MgCu6Zn6 (P6/mmm), (10-11) surface, 7.6 Å film
functional: hybrid DFT (HSE06)
calculated bandgap: 0.00 eV

In6GaAs7 (R3m)
functional: DFT (PBEsol)
enthalpy of formation: -0.20 eV atom⁻¹

Tl2PdClBr3 (Amm2), (010) surface, 20.2 Å film
functional: DFT (r2SCAN)
VBM depth below vacuum: 5.25 eV

A15 Mo3Pt, Zn dopant on a Pt site, on 1 of 8 sublattice sites
functional: PET-OMat-S (machine-learned potential)
ΔE_sub: 0.78 eV

Pt2AgGa2 (P4/mbm), (100) surface, film thickness 11.1 Å
functional: PET-MAD-S 1.6 (machine-learned potential)
surface formation energy: 1.44 J/m2

HfSiC2 (P-4m2), neutral Li in an interstitial position, pure-element reservoirs, 32-atom supercell
functional: SevenNet-0+D3(BJ) (machine-learned potential)
remark: doubtful: it relaxed to a cell whose proportions differ from the given one's by over 8%
defect formation enthalpy ΔHf: -0.09 eV

Bi3Se3O (P63/m), neutral Bi antisite on the Se site, pure-element reservoirs, 28-atom supercell
functional: DFT (PBEsol)
remark: doubtful
defect formation enthalpy ΔHf: 0.99 eV

wurtzite gallium monoarsenide (P63mc), Hf dopant on a Ga site, Hf doping level: 12.5%
functional: MGGAC
calculated largest energy gap near the Fermi level: 1.680 eV
calculated energy of the lowest unoccupied state relative to the highest occupied state: 0.000 eV
expt.: undoped GaAs (cubic, F-43m): band gap 1.42 eV (direct)

MgNi5AsP (C2/c)
functional: hybrid DFT (HSE06)
atomic volume: 12.6 Å³/atom

V3Mo2Rh (P4/mmm)
functional: HSE12
mean density of states in a window of roughly ±0.2 eV centred on EF: 0.379 states/eV per atom

MgAl2Se4 (R-3m), sheet, 2 layers
functional: DFT (LDA)
harmonic mean of the directional hole effective masses: 0.520 mₑ

wolframite-type MgWO4 (P2/c), In substituting for Mg, 1 in 4
functional: AM05
calculated largest energy gap near the Fermi level: 3.211 eV
calculated energy of the lowest unoccupied state relative to the highest occupied state: 0.000 eV
expt.: undoped MgWO4 (P2/c): band gap 4.95 eV (77 K, excitation threshold of thermally stimulated luminescence)